{"formula": "w-boron nitride", "xc": "LAK", "enthalpy of formation [eV atom⁻¹]": -1.26, "observed": "formation enthalpy -263.2 kJ/mol, or -1.364 eV/atom (powder, 298.15 K, fluorine bomb calorimetry)"}
{"formula": "Mo2Ru2CP3", "sg": "P3m1", "xc": "PET-MAD-S 1.6 (machine-learned potential)", "bulk elastic modulus [GPa]": 226}
{"formula": "BaSnGe3O9", "sg": "P-6c2", "case": "+3.6% biaxial strain in the (10-10) plane, other dimensions held", "xc": "rigid-ion Morse (force field)", "E_strain [meV/atom]": 27.11, "average of the two in-plane principal stresses (tension taken as positive) [GPa]": 6.933}
{"formula": "BiAs", "sg": "R3m", "xc": "DFT-PBEsol", "bulk elastic modulus [GPa]": 50}
{"formula": "Na2TaNbO6", "sg": "C2, #5", "xc": "DFT-r2SCAN", "reciprocal of the direction-averaged inverse hole effective mass [m0]": 2.476}
{"formula": "NbMo2ReS8", "sg": "P3m1, #156", "case": "+3% biaxial strain in the (0001) plane", "xc": "DFT (LDA)", "remark": "doubtful", "largest single-site spin moment (m_max) [Bohr magnetons]": 0.000}
{"formula": "Mn2FeNi3", "sg": "Pmmm", "xc": "DFT-PBEsol", "largest single-site spin moment (m_max) [Bohr magnetons]": 2.331}
{"formula": "HfZr3O8", "sg": "Cmmm", "xc": "HSE06@PBE", "calculated band gap [eV]": 5.39}
{"formula": "AgCu2Al", "sg": "F-43m, #216", "xc": "DFT-r2SCAN", "enthalpy of formation [eV atom⁻¹]": -0.05}
{"formula": "ordered Hf0.75Zr0.25O2", "sg": "P-42m, #111", "case": "-1% uniaxial strain along [001]", "xc": "DFT-r2SCAN", "a [Å]": 5.073, "lattice constant c [Å]": 5.157, "ρ_calc [g cm⁻³]": 9.444, "nearest-neighbor distance averaged over all atoms [Å]": 2.063, "average lateral strain [%]": 0.111}
{"formula": "Cd6S5Se", "sg": "P3m1", "xc": "SevenNet-0 (machine-learned potential)", "elastic stiffness constant C44 [GPa]": 10.52, "Poisson's ratio (Voigt–Reuss–Hill average)": 0.386, "polycrystalline longitudinal elastic wave velocity vl [km/s]": 3.702, "polycrystalline transverse sound velocity [km/s]": 1.596, "θD from the mean sound velocity [K]": 179.3}
{"formula": "La3NbO7", "sg": "Cmmm, #65", "xc": "DFT-PBE", "enthalpy of formation [eV atom⁻¹]": -3.28}